PET-OMAD-S (machine-learned potential) predicts that tetragonal Cd1 Se1 Sn1 Te1 (#123) has a bulk modulus of 54 GPa.
PBE gives orthorhombic Co2 Ni2 Si5 Ti3 (#25) (+3% biaxial strain in the (001) plane, other dimensions held) a density of states within about 0.4 eV of the Fermi level of 0.450 states/eV per atom, an energy relative to the unstrained cell of 26.88 meV/atom and a mean in-plane stress, positive in tension of 9.396 GPa.
PBE gives NbHfO4 (Cmmm) (remark: doubtful) an energy of formation of -2.9 eV per atom.
PBE+D3(BJ) gives 1T-NiTe2 (-2% biaxial strain in the (0001) plane) (remark: without LO-TO splitting) a top optical phonon of 230 cm⁻¹.
PBE+D3(BJ) gives ReVS2Se2 (P3m1) a density of 7.293 g/cm³, a mean distance to the nearest neighbour of 2.403 Å, a lattice constant a of 3.191 Å, a lattice constant c of 11.85 Å and a mean distance from the Re site to its 6 nearest neighbours of 2.464 Å.
SevenNet-0 (machine-learned potential) gives tetragonal La2 O6 Ru1 Ti1 (#123) a volume of 13 Å³ per atom.
AM05 gives rhombohedral Co3 Ru1 Si4 (#146) a net moment of 0.0 μB per atom.
EAM (force field) predicts that cubic Re1 W1 (#221) (at 16 GPa) has a volume of 14 Å³ per atom.
PBEsol predicts that MnInAl (Fmmm) (-1.6% biaxial strain in the (010) plane) has a volume of 17 Å³ per atom.
SevenNet-0 (machine-learned potential) predicts that rhombohedral C1 Hf1 Ta1 (#160) has a volume of 15 Å³ per atom.
PBE+U predicts that monoclinic Cr3 Li2 O10 Pr2 (#12) has a lattice constant a of 5.448 Å, a lattice constant b of 25.44 Å, a lattice constant c of 3.855 Å and a β of the conventional cell of 134.9 °.
PBE predicts that tetragonal N5 Nb4 (#87) has a volume of 11 Å³ per atom. Experimentally, N5 Nb4 (I4/m) has a volume of 11.28 Å³/atom (diffraction).
r2SCAN predicts that elpasolite K2NaFeF6 has a largest spin moment on one atom of 4.280 μB.
r2SCAN gives monoclinic Al8 As7 Sb1 (#6) a shortest distance from Sb to its first shell of neighbours of 2.596 Å and a longest distance from Sb to its first shell of neighbours of 2.637 Å.
PBEsol gives tetragonal F2 Fe1 (#136) (remark: not the ground state) a lattice constant c of 2.819 Å, a density of 4.428 g/cm³, a mean distance to the nearest neighbour of 2.015 Å, a shortest distance from Fe to its first shell of neighbours of 2.015 Å and a longest distance from Fe to its first shell of neighbours of 2.072 Å. Measurements on it find a = 4.697, c = 3.309 Å (rutile) and a density of 4.28 g/cm³ (rutile).
PBE gives tetragonal Hf1 S8 Zr3 (#121) (at 1 GPa) a change in volume of -1.166 %.